Calculated properties

rigid-ion Morse (force field) gives Ruddlesden-Popper Sr₂TiO₄ (+1% [100] uniaxial strain) a V/N of 13.9 Å³/atom. Experimentally, unstrained Sr2TiO4 (I4/mmm) has a volume of 13.58 Å³/atom (diffraction).
Stillinger-Weber (force field) gives Hg₂ZnTe₃ (space group Imm2, No. 44) (+2% [010] uniaxial strain) a V/N of 32.0 Å³/atom.
GGA-PBEsol predicts that Ag₂MnSnS₄ (space group I4̄2m, No. 121) has a V/N of 22.6 Å³/atom.
vdW-DF2 gives MgO (space group P4/mmm) a V/N of 15.9 Å³/atom. In the lab, MgO (Fm-3m) shows a volume of 9.33 Å³/atom (diffraction).
GGA-PBEsol gives Ba₂Hf₂P₃Br₃ (space group P6̄m2, No. 187) a V/N of 26.4 Å³/atom.
r²SCAN gives rutile TiO₂ a V/N of 10.5 Å³/atom. When TiO2 (P42/mnm) is measured, the volume is 10.40 Å³/atom (diffraction).
SevenNet-l3i5 (machine-learned potential) gives Y₃Al₂ (space group P4₂/mnm, No. 136) (+2.4% [001] uniaxial strain) (remark: doubtful: this method may have relaxed the cell to another structure than the given one) a V/N of 26.3 Å³/atom.
PET-OMAD-S (machine-learned potential) predicts that Na₅Cl₄I (space group P4/mmm, No. 123) has a V/N of 25.1 Å³/atom.
r²SCAN predicts that ZrGeO4 (space group Pmn21) (+3% biaxial strain in the (100) plane) has a V/N of 11.6 Å³/atom. In the lab, unstrained ZrGeO4 (I41/a) shows a volume of 10.41 Å³/atom (diffraction).
GGA-PBEsol predicts that ScNbC₂ (space group P4/mmm, No. 123) has a V/N of 11.4 Å³/atom.
GGA-PBEsol predicts that WMo₂N₃ (space group C2/m, No. 12) ((001) biaxial strain, ε = +2%) has a V/N of 10.1 Å³/atom.
PET-OMat-S+D3(BJ) (machine-learned potential) predicts that Na₃Cu₅O₄ (space group Cm, No. 8) ((001) biaxial strain, ε = -1.6%) has a V/N of 13.4 Å³/atom.
GFN1-xTB (tight binding) predicts that GeC₇ (space group P4̄3m, No. 215) has a V/N of 7.1 Å³/atom.
PET-MAD-S 1.6 (machine-learned potential) gives K₂Zn₃N₂Te (space group P6/mmm, No. 191) (pressurized to 1.5 GPa) a V/N of 24.4 Å³/atom.
PBE+D3(BJ) gives PtTe2 (space group P-3m1) a V/N of 24.2 Å³/atom. In the lab, it shows a volume of 24.43 Å³/atom (diffraction).
CHGNet 0.3.0 (machine-learned potential) gives C14 TaMn₂ ((0001) biaxial strain, ε = +0.8%) a V/N of 13.2 Å³/atom. Experimentally, unstrained TaMn2 (P63/mmc) has a volume of 13.26 Å³/atom (diffraction).
DFT-LDA gives CrNbTe₄ (space group P2/m, No. 10) a V/N of 24.8 Å³/atom.
GGA-PBE predicts that ScGa₂Al₅N₈ (space group P4̄2m, No. 111) has a V/N of 11.4 Å³/atom.
GGA-PBE predicts that fluorite-type NiSi₂ (pressurized to 4 GPa) has a V/N of 13.1 Å³/atom. In the lab, NiSi2 (Fm-3m) at ambient pressure shows a volume of 13.17 Å³/atom (diffraction).
GGA-PBE gives La₄N₂O₃ (space group P6̄m2, No. 187) (pressurized to 3 GPa) a V/N of 17.9 Å³/atom.
MACE-MPA-0 (machine-learned potential) predicts that Fe₂PtNi₉ (space group P4/mmm, No. 123) ((100) biaxial strain, ε = +3%) has a V/N of 11.8 Å³/atom.
BLYP gives wurtzite InP (space group P63mc) a V/N of 28.0 Å³/atom. Measurements on InP (F-43m) find a volume of 25.27 Å³/atom (diffraction).
GGA-PBEsol predicts that NbMoAl6 (space group Cmmm) has a V/N of 15.2 Å³/atom.
GGA-PBEsol gives V₂NbCN₂ (space group Pm, No. 6) a V/N of 10.1 Å³/atom.
GGA-PBE predicts that CaTa₂O₆ (space group P4₂/mnm, No. 136) ((100) biaxial strain, ε = +1.6%) has a V/N of 13.1 Å³/atom. In the lab, unstrained CaTa2O6 (Pnma) shows a volume of 12.41 Å³/atom (diffraction).
r²SCAN gives HfNbTi₂O₈ (space group Cmmm, No. 65) a V/N of 11.4 Å³/atom.
GGA-PBEsol gives marcasite-type RuP₂ (space group Pnnm, No. 58) a V/N of 14.3 Å³/atom. In experiments on it, the volume is 14.42 Å³/atom (diffraction).
MACE-MPA-0 (machine-learned potential) gives Ga₂TeS (space group R3̄m, No. 166) a V/N of 22.5 Å³/atom.
r²SCAN+rVV10 predicts that cubic CoZrF₆ has a V/N of 16.2 Å³/atom. Experimentally, CoZrF6 (Fm-3m) has a volume of 15.93 Å³/atom (diffraction).
CHGNet 0.3.0 (machine-learned potential) predicts that Ni4FeRu3 (space group R-3m) has a V/N of 12.1 Å³/atom.
GGA-PBE predicts that InBP₂ (space group R3m, No. 160) has a V/N of 18.5 Å³/atom.
PET-OMat-S (machine-learned potential) gives PbCdSSe (space group Pmm2, No. 25) a V/N of 33.0 Å³/atom.